Calculated properties

When Ce2 S5 Sn1 (Pbam) ((100) biaxial strain, ε = +1%) is calculated with PBE (remark: doubtful), the D(E) averaged from about 0.4 eV below to about 0.4 eV above E_F is 1.126 states/eV per atom and the spin polarization ratio near the Fermi energy is 72.51 %.
When Fe6 Ge6 Hf1 (P6/mmm) (ferromagnetic configuration) is calculated with r2SCAN+rVV10, the D(E) averaged from about 0.4 eV below to about 0.4 eV above E_F is 0.480 states/eV per atom, the spin polarization ratio near the Fermi energy is -14.23 % and the highest spin moment of any atom is 2.382 Bohr magnetons. Experimentally, Fe6 Ge6 Hf1 (P6/mmm) has an ordered moment of 1.9 μB (for Fe, powder neutron diffraction at low temperature).
We ran r2SCAN on Co5 Ge2 Pb2 Pd3 (Pmm2) (under 4.5 GPa) and found that its D(E) averaged from about 0.4 eV below to about 0.4 eV above E_F is 0.600 states/eV per atom, its spin polarization ratio near the Fermi energy is -40.43 % and its highest spin moment of any atom is 1.671 Bohr magnetons.
When ordered NbS1.5Se0.5 (P-6m2) (ordered, space group P3m1, 15% unlike pairs) is calculated with vdW-DF-C09 (remark: doubtful), the D(E) averaged from about 0.4 eV below to about 0.4 eV above E_F is 0.700 states/eV per atom.
When Ta2 Ti1 W1 (C2/c) is calculated with PW91, the D(E) averaged from about 0.4 eV below to about 0.4 eV above E_F is 1.262 states/eV per atom.
When N2 Sc1 Ti1 (P4mm) is calculated with PBEsol, the D(E) averaged from about 0.4 eV below to about 0.4 eV above E_F is 0.282 states/eV per atom and the ΔE relative to the P4/mmm ordered structure (22% unlike pairs) is -1.209 meV atom⁻¹.
When In3Al3NSb5 (Pm) is calculated with PBE+D4, the D(E) averaged from about 0.4 eV below to about 0.4 eV above E_F is 0.197 states/eV per atom.
When Au2 Cu1 Sn3 (R-3c) (under 1.5 GPa) is calculated with RPBE (remark: doubtful: the average over energy may be far from the value at the Fermi level itself, and can even change the other way), the D(E) averaged from about 0.4 eV below to about 0.4 eV above E_F is 0.342 states/eV per atom.
We ran r2SCAN+rVV10 on Se3 Sn1 Te1 Ti1 (P21/m) and found that its D(E) averaged from about 0.4 eV below to about 0.4 eV above E_F is 0.336 states/eV per atom.
We ran r2SCAN+rVV10 on W3MoTe8 (Pm) (at 2 GPa) and found that its D(E) averaged from about 0.4 eV below to about 0.4 eV above E_F is 0.272 states/eV per atom.
When Co7 Ge6 Hf4 (Im-3m) (under 2.5 GPa) is calculated with PBE (remark: doubtful: the average over energy may be far from the value at the Fermi level itself, and can even change the other way), the D(E) averaged from about 0.4 eV below to about 0.4 eV above E_F is 0.435 states/eV per atom.
When Nb2 Si8 Ta1 Zr1 (C222) is calculated with PBE, the D(E) averaged from about 0.4 eV below to about 0.4 eV above E_F is 0.303 states/eV per atom.